Computed values

Crystal, Symmetry, System, Theory, Atomic volume [Å^3/atom], measured
cubic Ru3ZrC, Pm-3m, -, optB88-vdW, 14, -
cubic W4RbCsN12, F-43m, -, PET-OMAD-S (machine-learned potential), 16, -
HfZrTi4N6, C2/m, +2.4% uniaxial strain along [001], DFT-r2SCAN, 10, -
rhombohedral InLi, R-3m, -, PBEsol+SOC, 21, InLi (Fd-3m): volume = 19.53 Å³/atom (diffraction)
rhombohedral Sn2GeSi5, R3m, -1% (100) biaxial strain, GFN1-xTB (tight binding), 24, -
A15 Nb3Pt, Pm-3n, +1% biaxial strain in the (001) plane, DFT-r2SCAN, 17, unstrained Nb3Pt (Pm-3n): volume = 17.13 Å³/atom (diffraction)
tetragonal Co11Ti5, P4mm, +0.8% (100) biaxial strain, PET-OMat-S (machine-learned potential), 12, -
tetragonal In2PAs, P-4m2, -, DFT-PBEsol, 27, -
monoclinic TaPb2LaO6, C2/m, -, DFT-r2SCAN, 16, -
trigonal AlGaInSb3, P3m1, under uniaxial strain of +0.75% in the [1-100] direction, DFT-PBE, 32, -
orthorhombic Hf2PbBaO6, Pmm2, -, PBE+U, 15, -
cubic cesium lead triiodide, -, -, MACE-MPA-0 (machine-learned potential), 53, "CsPbI3 (Pnma): volume = 44.39 Å³/atom (293 K, diffraction)"
cubic CuLi2As, Fm-3m, -, DFT (LDA), 12, -
hexagonal Ru3W, P63/mmc, -, rSCAN, 14, -
tetragonal ZnCu6Mg, P4/mmm, +0.8% (110) biaxial strain, DFT-PBEsol, 12, -
tetragonal In6Au6Zr3Hf, I-42m, -1.6% (001) biaxial strain, DFT-r2SCAN, 20, -
cubic Ni6PtMn, Fm-3m, -, PET-OMat-S (machine-learned potential), 12, -
orthorhombic tridymite (silicon dioxide), C2221, under uniaxial strain of +1.5% in the [010] direction, CHGNet 0.3.0 (machine-learned potential), 16, unstrained SiO2 (C2221): volume = 15.08 Å³/atom (diffraction)
ScCu2AlO4, C2/m, +0.5% biaxial strain in the (001) plane, DFT-PBEsol, 11, -
cubic AlCuCo, F-43m, +1% (111) biaxial strain, DFT-PBE, 14, -
rhombohedral Zn4MgSe5, R3m, -, DFT-PBE, 25, -
rhombohedral BiSbSeTe2, R3m, under uniaxial strain of -1.2% in the [0001] direction, PET-MAD-S 1.6+D3(BJ) (machine-learned potential), 32, -
monoclinic V2NbHfO8, P2, -, DFT-PBEsol, 12, -
hexagonal close-packed ruthenium metal, -, -, DFT-r2SCAN, 14, volume = 13.57 Å³/atom (diffraction)
orthorhombic RuCo2O4, Imma, -, PET-OMat-S (machine-learned potential), 10, -
monoclinic NbZr2CN2, Pm, -, DFT-r2SCAN, 13, -
trigonal SnHfS4, P-3m1, under uniaxial strain of -1% in the [11-20] direction, PET-OMat-S+D3(BJ) (machine-learned potential), 22, -
tetragonal SrBaSi4, I-4m2, +1.5% (001) biaxial strain, DFT-PBEsol, 24, -
orthorhombic STO, Amm2, -, DFT-PBE, 12, SrTiO3 (Pm-3m): volume = 11.85 Å³/atom (diffraction)
cubic MnLi6Cl8, Fm-3m, -, DFT-r2SCAN, 18, -
orthorhombic TaPt2Si, Pmc21, -, PET-OMAD-S (machine-learned potential), 15, -
YMnF6, P42/mcm, -, PBE+U, 12, -